Calculated properties

Compound, Space group, System, Functional, Remark, Result, lab value
LiAlSe2 (lithium aluminum selenide), I-42d, -, HSE12, -, theoretical energy gap 4.2 eV, "LiAlSe2 (Pna21): band gap = 3.6 eV (powder, optical band gap)"
Li2O8Ti3Zn, P2_13, +1.6% (001) biaxial strain, r2SCAN meta-GGA, -, average volume per atom 11 Å3/atom, -
ordered In0.25Al0.75N, R3m, -, DFT (PBEsol), -, Debye temperature from elastic constants 662.4 K, -
La4GeSi3, Pmm2, +1.5% biaxial strain in the (001) plane, MGGAC, -, density of states within about 0.2 eV of the Fermi energy 0.816 states/eV per atom, -
Tl3ClBr2, P-3m1, -, r2SCAN meta-GGA, -, bulk modulus B0 20 GPa, -
Ba2O12Pd2SeTe, C2, -, MACE-MPA-0 (machine-learned potential), -, bulk modulus B0 87 GPa, -
stannite Cu2CdSnS4, I-42m, "+1% uniaxial strain along [110], other dimensions held", DFT (PBEsol), -, theoretical energy gap 0.0 eV, "unstrained Cu2CdSnS4 (tetragonal, I-42m): band gap = 1.39 eV"
Hg2MgTe4Zn, R3m, -, r2SCAN meta-GGA, -, me* 0.05 m_0, -
ordered AlP0.625As0.375, Pm, -, SOGGA11, -, average volume per atom 21 Å3/atom, -
BeCd2SSe2, Imm2, -, PET-OMAD-S (machine-learned potential), without LO-TO splitting, highest Γ-point phonon frequency 488 1/cm, -
LaNi2In, R-3m, -, SevenNet-l3i5 (machine-learned potential), -, average volume per atom 20 Å3/atom, -
C18Br6, Fdd2, at 4.5 GPa, SevenNet-l3i5+D3(BJ) (machine-learned potential), without LO-TO splitting, highest Γ-point phonon frequency 2180 1/cm, -